## orthorhombic Bi$_{2}$Mg$_{3}$Al$_{2}$Te$_{3}$ (Imm2)
r2SCAN results
theoretical band-gap energy: 1.3 eV

## orthorhombic TeOF$_{2}$ (Pnma)
HSE06 results
theoretical band-gap energy: 5.1 eV

## tetragonal K$_{2}$Ca$_{2}$OTe$_{2}$ (I4/mmm)
HSE06 results
theoretical band-gap energy: 3.9 eV

## rhombohedral MgTiN$_{2}$ (R-3m)
HSE06 results
theoretical band-gap energy: 1.3 eV

## monoclinic Er$_{2}$CuCl$_{7}$ (C2)
vdW-DF3-opt2 results
remark: 4f levels left out
theoretical band-gap energy: 2.7 eV

## Hg5Te2Br12 (P1)
r²SCAN+rVV10 results
theoretical band-gap energy: 1.8 eV

## triclinic (C$_{2}$H$_{2}$NCl$_{3}$)(Cl$_{2}$) (P-1)
r²SCAN+D4 results
theoretical band-gap energy: 3.4 eV

## hexagonal barium titanium sulfide (BaTiS$_{3}$) (P6$_{3}$mc)
DD-r²SCANH with spin-orbit coupling results
theoretical band-gap energy: 0.7 eV
lab value: BaTiS3 (hexagonal room-temperature phase, P63cm): band gap = 0.3 eV (300 K, scanning tunnelling spectroscopy)

## rhombohedral Cs$_{2}$Fe$_{2}$U$_{3}$O$_{13}$ (R-3m)
r²SCAN+U results
theoretical band-gap energy: 2.3 eV

## orthorhombic ReOs$_{2}$ (Pnma)
r2SCAN results
theoretical band-gap energy: 0.0 eV

## Mn3Fe2IrPt4 (P4/mmm)
PBE results
theoretical band-gap energy: 0.0 eV

## hexagonal potassium arsenide (K$_{3}$As) (P6$_{3}$/mmc), start: r²SCAN
GW (G₀W₀@r²SCAN) results
theoretical band-gap energy: 1.0 eV

## Y2Bi4Se9 (C2/m)
HSE06 results
theoretical band-gap energy: 2.0 eV

## KBa3GeCl3 (Pm-3m)
HSEsol results
theoretical band-gap energy: 0.0 eV

## tetragonal zinc sulfate (ZnSO$_{4}$) (I-4)
an optimally tuned hybrid with spin-orbit coupling results
theoretical band-gap energy: 9.1 eV

## monoclinic Na$_{5}$Cr$_{3}$O$_{8}$ (C2)
r²SCAN+U results
theoretical band-gap energy: 0.3 eV

## trigonal SrLuO$_{2}$F (P-3m1)
DD-r²SCANH with spin-orbit coupling results
theoretical band-gap energy: 7.3 eV

## tiemannite (mercury selenide)
r²SCAN+rVV10 results
theoretical band-gap energy: 0.0 eV
lab value: band gap = 0.0 eV (zero-gap material)

## Tl4TeO5 (P-1)
HSE06 results
theoretical band-gap energy: 2.4 eV

## orthorhombic PbBiOSF (Pnma)
HSE06 results
theoretical band-gap energy: 1.9 eV

## Zr2BBr2 (P-3m1)
PBE results
theoretical band-gap energy: 0.0 eV

## tetragonal Ra$_{2}$SbBr (I4$_{1}$/amd)
HSEsol results
theoretical band-gap energy: 1.0 eV

## trigonal Rb$_{2}$LiCoBr$_{6}$ (P-3m1)
HSE06 results
theoretical band-gap energy: 2.5 eV

## zincospiroffite (Zn$_{2}$Te$_{3}$O$_{8}$)
r2SCAN results
theoretical band-gap energy: 3.9 eV
lab value: band gap = 3.75 eV (single crystal, optical absorption)

## monoclinic CoFeVO$_{4}$ (Cm)
r2SCAN results
theoretical band-gap energy: 0.3 eV

## monoclinic Li$_{3}$CrCl$_{6}$ (C2/m)
r²SCAN+rVV10 results
theoretical band-gap energy: 2.6 eV

## LiScGe (P-62m)
PBE results
theoretical band-gap energy: 0.0 eV

## orthorhombic Sn$_{2}$IF$_{3}$ (Cmcm)
HSE06 results
theoretical band-gap energy: 3.3 eV

## triclinic Rb$_{2}$KTaSe$_{4}$ (P-1), no spin
r2SCAN results
theoretical band-gap energy: 2.6 eV

## rhombohedral Li$_{3}$HoO$_{3}$ (R-3c)
r2SCAN results
remark: 4f levels left out
theoretical band-gap energy: 3.8 eV

## MnHPO3 (R-3)
PBE+U results
theoretical band-gap energy: 4.6 eV

## rhombohedral CmTa$_{4}$C$_{5}$ (R-3m)
r2SCAN results
theoretical band-gap energy: 0.0 eV